Simulation summary

crystal, symmetry, system, method, result, measured
InGeSe, #166, -, HSE06, "calculated smallest direct band-gap energy Eg,dir 0.97 eV; calculated fundamental gap including spin–orbit effects 0.94 eV; crystallographic density Dx 5.06 g/cm³; energy above the convex hull of competing phases 6 meV atom⁻¹", -
Ga3AlP4, I-42m, -, r²SCAN, "calculated smallest direct band-gap energy Eg,dir 1.93 eV", -
InAl2N3, #36, -, HSE06, "calculated smallest direct band-gap energy Eg,dir 3.51 eV", -
antifluorite rubidium sulfide, -, -, r2SCAN+rVV10, "calculated smallest direct band-gap energy Eg,dir 2.68 eV", -
HgC4N2H4Br2, #12, -, HSE06, "calculated smallest direct band-gap energy Eg,dir 3.46 eV", -
SrTiSi3O9, #188, -, r²SCAN, "calculated smallest direct band-gap energy Eg,dir 3.71 eV", -
Y2CSe, #166, -, HSE06, "calculated smallest direct band-gap energy Eg,dir 0.82 eV; calculated fundamental gap including spin–orbit effects 0.26 eV", -
potassium peroxide, #64, spin polarisation off, r²SCAN, "calculated smallest direct band-gap energy Eg,dir 3.02 eV", -
hexagonal bismuth phosphate, #152, -, HSE06, "calculated smallest direct band-gap energy Eg,dir 5.90 eV", -
AgHgS, #12, -, HSE06, "calculated smallest direct band-gap energy Eg,dir 2.31 eV; calculated fundamental gap including spin–orbit effects 2.21 eV; crystallographic density Dx 7.25 g/cm³; energy above the convex hull of competing phases -1 meV atom⁻¹", -
Ba2SiTe2S2, #11, -, HSE06, "calculated smallest direct band-gap energy Eg,dir 2.55 eV", -
tetraindium triselenide, #58, -, HSE06, "calculated smallest direct band-gap energy Eg,dir 0.69 eV; calculated fundamental gap including spin–orbit effects 0.68 eV", "band gap 0.64 eV (orthorhombic, direct), band gap 0.62 eV (optical measurement)"